First-principles data

## Sr2FeTeO6 (Fm-3m)
PET-OMat-S (machine-learned potential) results
lowest zone-center optical phonon frequency (negative if imaginary): -140.7 1/cm

## cobalt monoaluminide (R-3m, rhombohedral), spins alternating (10-11) planes
DFT-PBE results
calculated energy gap: 0.00 eV
expt.: CoAl (Pm-3m): band gap = 0 eV (metallic, no gap)

## Ti7HfN8 (P2/m, monoclinic)
DFT-PBEsol results
volume: 9.6 Å³ per atom

## Mg5STe4 (R3m, rhombohedral)
MACE-MPA-0 (machine-learned potential) results
bulk modulus K: 41 GPa

## rhenium ditelluride, 2D form
DFT-PBE results
mean distance to the closest neighbouring atom: 2.699 angstrom
height difference Δz between the highest and lowest atoms: 3.299 angstrom
lattice parameter a: 3.700 angstrom
mean distance d_avg of the 6 nearest atoms from the Re site: 2.699 angstrom

## MoSSe (P6_3mc, hexagonal)
optB88-vdW results
elastic tensor component C33: 53.69 GPa
elastic tensor component C44: 16.74 GPa

## HfY2SiO7 (Cm, monoclinic)
DFT-PBEsol results
conduction-band effective mass: 0.48 m₀

## HfSi2C3 (P3m1, trigonal)
DFT-PBE results
volume: 12.3 Å³ per atom

## SnSi6C4Ge3 (R3m, rhombohedral)
AM05 results
volume: 14.6 Å³ per atom

## AlGaN2 (P4/mmm, tetragonal)
HSE06@PBE results
calculated energy gap: 2.13 eV

## Ge2ScSbTe5 (R3m, rhombohedral)
rev-vdW-DF2 results
volume: 30.0 Å³ per atom

## vanadyl molybdate (I4mm, tetragonal)
DFT (r2SCAN) results
volume: 16.4 Å³ per atom
expt.: VMoO5 (P4/n): volume = 13.30 Å³/atom (diffraction)